Computed values

1. ZrSe2 (Pca21): HSE06@PBE calculated E_g^dir 1.756 eV; vs lab value: ZrSe2 (P-3m1): smallest direct gap = 1.61 eV
2. (100) BiCuOTe surface (No. 129), film 4.0 angstroms in thickness: r2SCAN meta-GGA (remark: doubtful: the gap is so narrow that the bands may be crossed or inverted) calculated E_g^dir 0.817 eV
3. BiSbTe3 (No. 10), two-dimensional (2D) nanosheet, 1-layer slab: optB88-vdW calculated E_g^dir 1.040 eV
4. (11-20) CHgOSn surface (No. 160), film 14.5 angstroms in thickness: GGA-PBE calculated E_g^dir 0.231 eV
5. AlGa2In2P5 (No. 8): B3LYP calculated E_g^dir 2.465 eV
6. (010) BeSTeZn surface (No. 8), film 7.7 angstroms in thickness: HSE06@PBE calculated E_g^dir 3.322 eV
7. GeSi3 (No. 44): BLYP calculated E_g^dir 0.524 eV
8. Ga3In3Se2Te4 (No. 8), two-dimensional (2D) nanosheet, 1-layer slab: HSE06@PBE calculated E_g^dir 2.077 eV
9. (11-20) AlInP2 surface (No. 160), film 8.0 angstroms in thickness: HSE06 hybrid DFT calculated E_g^dir 2.398 eV; vs lab value: In0.5Al0.5P (zincblende random alloy, F-43m): smallest direct gap = 2.6 eV (film, low-temperature optical absorption)
10. α-SnSe (Pnma), sheet, 1 layer: HSE06@PBE calculated E_g^dir 1.300 eV; vs lab value: bulk SnSe (orthorhombic layered Pmcn, Pnma): smallest direct gap = 1.05 eV (300 K, polarised white-light reflection/transmission)
11. (100) BiLiSeTe surface (No. 31), film 4.4 angstroms in thickness: HSE06@PBE calculated E_g^dir 1.835 eV
12. GaP, (110) slab, thickness ≈ 12 Å, Sb substituted for the outermost P: GGA-PBE calculated E_g^dir 0.646 eV
13. (100) Al2GaP3 surface (No. 119), film 5.8 angstroms in thickness: DFT-LDA calculated E_g^dir 0.579 eV
14. (11-20) Mg3SSe2 surface (No. 156), film 4.1 angstroms in thickness: GGA-PBEsol calculated E_g^dir 2.821 eV
15. (100) Al4As5Ga surface (No. 44), film 4.0 angstroms in thickness: GGA-PBE calculated E_g^dir 1.893 eV
16. GeS2 (P42/nmc), sheet, 4 layers: HSE06@PBE calculated E_g^dir 2.398 eV
17. beta-N4Si3 (No. 176): RPBE calculated E_g^dir 4.670 eV; vs lab value: N4Si3 (γ, spinel, Fd-3m): band gap = 5.05 eV
18. (010) Ge2N4Si surface (No. 11), film 7.6 angstroms in thickness: HSE06@PBE calculated E_g^dir 2.262 eV
19. MgCdZnO3 (P3m1), (11-20) surface, 9.4 Å film: r2SCAN meta-GGA calculated E_g^dir 1.244 eV
20. CuPt-ordered Ga2AsSb (R3m), (11-20) surface, 4.2 Å film: r2SCAN meta-GGA calculated E_g^dir 1.752 eV; vs lab value: bulk GaAs0.5Sb0.5 (alloy, F-43m): band gap = 0.81 eV
21. AsIn3P2 (No. 44): HSE06@PBE calculated E_g^dir 0.860 eV
22. (11-20) Al2AsP surface (No. 156), film 9.8 angstroms in thickness: HSE06 hybrid DFT calculated E_g^dir 2.466 eV
23. S3Sb4Te3 (No. 8), two-dimensional (2D) nanosheet, 2-layer: DFT-LDA calculated E_g^dir 0.320 eV
24. (0001) hexagonal Cl3La surface (No. 176), film 8.7 angstroms in thickness: HSE06@PBE calculated E_g^dir 6.557 eV; vs lab value: bulk Cl3La (P63/m): band gap = 7.0 eV
25. wurtzite AlAs: PBE+D3(BJ) calculated E_g^dir 1.992 eV; vs lab value: AlAs (zincblende, F-43m): smallest direct gap = 3.03 eV (300 K, excitonic gap, photoluminescence)
26. (010) GaIn2P3 surface (No. 44), film 6.1 angstroms in thickness: HSE06@PBE calculated E_g^dir 1.628 eV
27. BiSb3Te6 (No. 6), two-dimensional (2D) nanosheet, 2-layer: HSE06 hybrid DFT calculated E_g^dir 0.690 eV; vs lab value: bulk BiSb3Te6 (alloy, R-3m): band gap = 0.17 eV (FTIR absorption edge)
28. (001) rock-salt CaSe surface (No. 225), film 17.9 angstroms in thickness: HSE06@PBE calculated E_g^dir 3.299 eV; vs lab value: bulk CaSe (NaCl structure, Fm-3m): smallest direct gap = 4.9 eV (2 K, at X)
29. (11-20) CdHgS2 surface (No. 156), film 6.3 angstroms in thickness: HSE06@PBE calculated E_g^dir 2.481 eV
30. (10-10) wurtzite CSi surface, 5.4 Å thick hydrogen-passivated film: HSE06@PBE calculated E_g^dir 4.556 eV; vs lab value: bulk CSi (cubic, F-43m): smallest direct gap = 6.0 eV (300 K)
31. (010) Al4As3F3 surface (No. 8), film 7.9 angstroms in thickness: HSE06@PBE calculated E_g^dir 2.638 eV
32. (100) CaHfO2Te surface (No. 107), film 7.6 angstroms in thickness: HSEsol calculated E_g^dir 1.898 eV